First-principles data

LDA run on Al4NP2As (P-4m2) finished: calculated electronic band gap = 0.86 eV
r²SCAN run on Zn7S2Se3Te2 (R3m) (remark: doubtful) finished: κph ∥ c at room temperature = 7.326 W/mK
r2SCAN+SOC run on Mg3Hg3S4Te2 (P3m1) finished: calculated electronic band gap = 0.00 eV
HISS run on Cu2SiTe3 (Imm2) (remark: doubtful) finished: calculated Eg (direct) = 0.460 eV
r²SCAN run on Hf2WAl3 (R-3m), uniaxial strain ∥ [0001]: +3% finished: average transverse strain = -0.714 %
MACE-MPA-0 (machine-learned potential) run on ZrPt6Si4 (P-6m2) finished: Voigt–Reuss–Hill shear modulus = 38.08 GPa, modulus of elasticity (Hill average) = 107.2 GPa, c11 = 251.0 GPa, c12 = 186.3 GPa, c13 = 162.5 GPa, c33 = 224.8 GPa
HSE run on ordered chalcopyrite ZnSnP2, uniaxial strain ∥ [110]: +1.5% finished: calculated electronic band gap = 1.62 eV [expt.: ZnSnP2 (chalcopyrite, I-42d): band gap = 1.45 eV (300 K, direct, undoped)]
GGA-PBEsol run on WRh7 (Fm-3m) finished: bulk elastic modulus = 307 GPa
SevenNet-0 (machine-learned potential) run on Ir3Ga2Al (P4/mmm), under biaxial strain of +1.5% in the (001) plane finished: lowest Γ-point phonon frequency excluding acoustic modes (imaginary reported as negative) = 39.45 cm-1
SevenNet-l3i5 (machine-learned potential) run on Ta4Rh (I4/m) (remark: doubtful: it relaxed to a cell whose proportions differ from the given one's by over 8%) finished: cell volume per atom = 17.6 Å³ per atom
GGA-PBEsol run on YPb2BiO6 (C2/m) finished: cell volume per atom = 15.0 Å³ per atom
AM05 run on TiN finished: cell volume per atom = 9.3 Å³ per atom [expt.: volume = 9.51 Å³/atom (diffraction)]
HSE run on ordered MgSe0.75Te0.25 (Cm) finished: calculated electronic band gap = 2.92 eV
r²SCAN run on BSi2As (I-42d), under biaxial strain of +0.5% in the (100) plane finished: cell volume per atom = 16.3 Å³ per atom
PBEsol+D3 run on K2SrSiO4 (I-42m) finished: calculated electronic band gap = 3.33 eV
HSE12+SOC run on AgCuSb (F-43m) finished: mean density of states in a window of roughly ±0.2 eV centred on EF = 0.290 states/eV per atom, average Fermi velocity = 11.29 10⁵ m/s
r2SCAN-L run on ReAlSi (P4/nmm) finished: cell volume per atom = 13.5 Å³ per atom
HSE run on Hf2Ti2O (P4/mmm), +1% uniaxial strain along [110] finished: cell volume per atom = 16.2 Å³ per atom
GGA-PBEsol run on LiYS2 (I41/amd), under biaxial strain of -1.6% in the (001) plane (remark: without LO-TO splitting) finished: highest phonon wavenumber at q = 0 (without LO–TO splitting) = 323 cm-1
GGA-PBEsol run on TaMoCN (Pmm2) (remark: without LO-TO splitting) finished: highest phonon wavenumber at q = 0 (without LO–TO splitting) = 684 cm-1
SevenNet-l3i5 (machine-learned potential) run on MgCd5Te6 (C222), under +4.5% shear between [010] and [001] (remark: without LO-TO splitting) finished: highest phonon wavenumber at q = 0 (without LO–TO splitting) = 233 cm-1
r²SCAN run on TaNbCu3Al3 (P4mm) finished: lattice parameter a = 3.845 angstrom, cell parameter along the c axis = 7.917 angstrom, ρ_calc = 7.738 g/cc, mean NN distance = 2.632 angstrom
r²SCAN run on NaLiAu2Pb2Te4 (P2), uniaxial strain ∥ [100]: -3% finished: E(ε) − E(0) = 2.550 meV per atom, tension-positive uniaxial stress = -0.827 GPa
r2SCAN+D3(BJ) run on Sb6S3Se2Te4 (Cm), at 4.5 GPa finished: lowest Γ-point phonon frequency excluding acoustic modes (imaginary reported as negative) = 37.74 cm-1
HSE run on MgAlGaSnAs4 (I-4) finished: formation energy per atom = -0.45 eV per atom
r²SCAN run on Ta3W2Co (P4/mmm) finished: lowest Γ-point phonon frequency excluding acoustic modes (imaginary reported as negative) = 68.12 cm-1
GGA-PBEsol run on Rb2Sc2F4Br3Cl (I4mm), under biaxial strain of -1.5% in the (001) plane finished: E(ε) − E(0) = 4.528 meV per atom, half-trace of the in-plane stress tensor (compression negative) = -2.061 GPa
LDA run on Bi2STeCl2 (P3m1), uniaxial strain ∥ [0001]: +2% finished: lowest Γ-point phonon frequency excluding acoustic modes (imaginary reported as negative) = 22.53 cm-1
HSE run on ZnB2O4 (Cccm) (remark: doubtful) finished: hole effective mass (harmonic mean over directions) = 3.673 m0
SOGGA run on InCu (P63/mmc) (remark: without LO-TO splitting) finished: highest phonon wavenumber at q = 0 (without LO–TO splitting) = 257 cm-1
PET-OMAD-S (machine-learned potential) run on ZnO, under biaxial strain of +0.8% in the (11-20) plane finished: cell volume per atom = 11.9 Å³ per atom [expt.: unstrained ZnO (P63mc): volume = 11.90 Å³/atom (293 K, diffraction)]
HSE12 run on CrIrS (Cmcm) finished: mean density of states in a window of roughly ±0.2 eV centred on EF = 0.261 states/eV per atom